First-principles data

Q: What does r2SCAN+rVV10 give for TlMn3AlO8 (Cm)?
A: The volume is 10 Å³/atom.

Task: estimate the DFT (r2SCAN) result for CeGd2As3 (P-3m1) (remark: the magnetic order is undecided).
Answer: maximum local moment m_max 7.04 μB, saturation magnetization 0.00 T, magnitude of the spin polarization at the Fermi level 0.0 % and energy change from FM to the most stable non-FM ordering -3 meV per magnetic atom

Task: estimate the DFT (r2SCAN) result for TlSbB2O6 (Ama2).
Answer: ρ 5.62 g cm⁻³, E_compound − E_competing phases 14 meV/atom and cohesive energy 5.37 eV atom⁻¹

Q: What does r2SCAN+U give for TlCoCl3 (R-3c)?
A: The energy gain of the most stable altermagnetic configuration over the lowest non-altermagnetic one is 21.6 meV per magnetic atom.

Task: estimate the DFT (r2SCAN) result for LaBiCu2S4 (Pc).
Answer: computed VBM–CBM gap 1.1 eV

Q: What does the filling of voids (a learned potential's choice of filling) give for CoF4 (R-3) (element: Li)?
A: The inserted Li per f.u. is 0.33.

Task: estimate the DFT (r2SCAN) result for CoSi2 (Pnma).
Answer: computed VBM–CBM gap 0.0 eV

Task: estimate the hybrid DFT (HSE06) result for CsFeSe2 (C2/c).
Answer: maximum local moment m_max 3.68 μB and saturation magnetization 0.00 T

Task: estimate the DFT (r2SCAN) result for LiPt2Al (Fm-3m).
Answer: total magnetic moment per atom 0.0 Bohr magnetons per atom

Q: What does r2SCANh give for Ba2HfSnO6 (Fm-3m)?
A: The volume is 14 Å³/atom.

Task: estimate the hybrid DFT (HSE06) result for AgBS3 (Pna21).
Answer: computed E_g (direct) 2.34 eV

Q: What does DFT-PBE give for LiNi2P2 (I4/mmm)?
A: The total magnetic moment per atom is 0.0 Bohr magnetons per atom.

Q: What does DFT-PBE give for Ag4GeS4 (I-4)?
A: The computed VBM–CBM gap is 0.6 eV.

Q: What does r2SCAN+rVV10 give for HoTiO3Cl (C2/m)?
A: The compression modulus is 110 GPa.

Task: estimate the DFT-PBE result for NiVSe (Pnma) (no spin).
Answer: G 21 GPa and Young's modulus 59 GPa

Q: What does DFT-PBE give for Lu2MgS4 thiospinel?
A: The G is 26.3 GPa and the Young's modulus is 69 GPa.

Task: estimate the DFT (r2SCAN) result for AcCoO3 (Pm-3m).
Answer: ρ 9.35 g cm⁻³, cohesive energy 5.90 eV atom⁻¹ and Fermi-level density of states 0.057 per eV per atom

Q: What does r2SCAN+rVV10 give for HgHfSe2 (P-3m1)?
A: The G is 19 GPa and the Young's modulus is 47 GPa.

Q: What does r2SCAN+U+rVV10 give for MgTiSeCl3 (P21/m)?
A: The volume is 23 Å³/atom.

Q: What does DFT (r2SCAN) give for PuB2C2 (P4/mbm)?
A: The total magnetic moment per atom is 0.0 Bohr magnetons per atom.

Task: estimate the DFT-PBE result for Ti3Co5Ga2Al (P3m1).
Answer: heat of formation -0.5 eV atom⁻¹

Task: estimate the hybrid DFT (HSE06) result for LiBiO2 (C2/c).
Answer: computed VBM–CBM gap 3.3 eV

Task: estimate the DFT (r2SCAN) result for CaTa2S4 (Pnnm).
Answer: compression modulus 91 GPa

Task: estimate the r2SCAN+U result for Li4Fe5MoO10 (C2).
Answer: ρ 4.88 g cm⁻³ and E_compound − E_competing phases 23 meV/atom

Q: What does hybrid DFT (HSE06) give for Ag2PdCl6 (P-31m)?
A: The computed E_g (direct) is 1.32 eV.

Task: estimate the r2SCAN+rVV10 result for pyrite-type PtSb2.
Answer: volume 23 Å³/atom
In the lab, it shows a volume of 22.28 Å³/atom (diffraction).

Q: What does r2SCAN+rVV10 give for AgYTe2 (P-421m)?
A: The heat of formation is -1.1 eV atom⁻¹.

Task: estimate the DFT (r2SCAN) result for NiAl2S4 (P-3m1) (remark: the magnetic order is undecided).
Answer: maximum local moment m_max 1.45 μB, saturation magnetization 0.17 T and energy change from FM to the most stable non-FM ordering 0.0 meV per magnetic atom

Task: estimate the r2SCAN+rVV10 result for FeO (Pnma).
Answer: volume 9 Å³/atom
Experiment gives FeO (R-3m) a volume of 10.05 Å³/atom (10 K, diffraction).

Task: estimate the DFT (r2SCAN) result for Mn6Fe3Se10 (C222).
Answer: E(lowest collinear) − E(noncollinear) 0.0 meV per magnetic atom, energy gain of noncollinear order at fixed geometry 0.0 meV per magnetic atom, stabilisation energy of non-coplanar magnetic order with respect to the lowest-energy planar or collinear order 0.0 meV per magnetic atom, energy gain of the lowest magnetic state found (collinear or noncollinear) over the trial's own order 0.0 meV per magnetic atom, net magnetization per magnetic atom after relaxation of the spin directions 1.78 μB and magnetisation with non-collinear order allowed 0.40 T

Task: estimate the DFT (r2SCAN) result for ZnBe2Se3 (Cmc21).
Answer: heat of formation -0.9 eV atom⁻¹

Task: estimate the r2SCANh result for LuSI (Pmmn).
Answer: total magnetic moment per atom 0.0 Bohr magnetons per atom